First-principles data

Fr2Tl2I3Br (space group Pm), +2% uniaxial strain along [001], other dimensions held by LC-ωPBE => calculated band gap 8.34 eV
gallium nitride (GaN) by N12-SX => calculated band gap 3.45 eV [lab value: band gap = 3.4 eV (wurtzite, at Γ)]
Sn3GeO8 (space group P-4m2), -2% biaxial strain in the (110) plane by GW (G0W0@r2SCAN) => calculated band gap 3.29 eV
zinc-blende magnesium selenide (space group F-43m, #216), +2% biaxial strain in the (110) plane by HSE06 hybrid DFT => calculated band gap 3.39 eV [lab value: unstrained MgSe (zinc blende, F-43m): band gap = 4.05 eV (300 K)]
hexagonal HfZrSnC (space group P6_3mc, #186) by SOGGA => calculated band gap 0.00 eV
monoclinic AgInS2O8 (space group C2/m, #12) by r2SCAN meta-GGA => calculated band gap 2.90 eV
cubic perovskite SrFeO3 (space group Pm-3m), +3% uniaxial strain along [001] by HSE06 hybrid DFT => calculated band gap 0.00 eV [lab value: SrFeO3 (Pm-3m): band gap = 0.0 eV (film, ellipsometry)]
trigonal CrGa2S4 (space group P-3m1, #164), +1.5% biaxial strain in the (0001) plane by r2SCAN meta-GGA => calculated band gap 0.00 eV
cubic boron nitride, +0.75% shear strain between [110] and [001] by non-SCC DFTB (tight binding) => calculated band gap 8.80 eV [lab value: unstrained BN (zinc blende, F-43m): band gap = 6.1 eV (indirect)]
hexagonal Al5C3N (space group P6_3mc, #186), +2% biaxial strain in the (0001) plane by HSE06 hybrid DFT => calculated band gap 1.75 eV [lab value: unstrained Al5C3N (alloy, P63/mmc): band gap = 2.2 eV]
cubic TaRuCoMg (space group F-43m, #216), on the lattice of TaRuCoZn by DFT-LDA => calculated band gap 0.00 eV
orthorhombic BeZn2O3 (space group Imm2, #44) by DSH => calculated band gap 5.01 eV